Simulation summary

Ge1 Li2 Pb1 S2 Se2 (Fmm2, orthorhombic) by PBEsol -> V/N 21.6 Å³ per atom
CaAu5 (P6/mmm) by MS-B86bl -> V/N 20.3 Å³ per atom
ordered Na0.5Li0.5BeP (P-3m1, trigonal) by r²SCAN+rVV10 -> V/N 15.4 Å³ per atom
NaCd2AlSe3S (Cm) by PBEsol -> V/N 26.2 Å³ per atom
ordered Cd0.375Hg0.25Zn0.375S (P3m1, trigonal) by r²SCAN+SOC -> V/N 23.2 Å³ per atom
Fe1 Pt8 Ru3 (C2/m, monoclinic) by SevenNet-l3i5 (machine-learned potential) (remark: not the ground state) -> V/N 14.9 Å³ per atom
Cu2 Ga6 Ti3 Zn1 (C2/m, monoclinic) by r²SCAN -> V/N 14.4 Å³ per atom
ordered Ta0.5Nb0.5As2 (Cm, monoclinic), +1.5% uniaxial strain along [001] by WC -> V/N 18.0 Å³ per atom
Br1 Cl5 Cs2 Ge1 (I4mm, tetragonal), -0.8% uniaxial strain along [110] by r²SCAN -> V/N 31.5 Å³ per atom
CsAgBr2 (P4/nmm) by r²SCAN -> V/N 36.1 Å³ per atom; vs experiment: CsAgBr2 (Cmcm): volume 33.86 Å³/atom (diffraction)
CaYNi2 (P4/mmm) by PET-OMat-S (machine-learned potential) -> V/N 19.9 Å³ per atom
F (Cmce, orthorhombic) by HSE06+D3 (remark: doubtful: two programs disagree under rVV10) -> V/N 15.6 Å³ per atom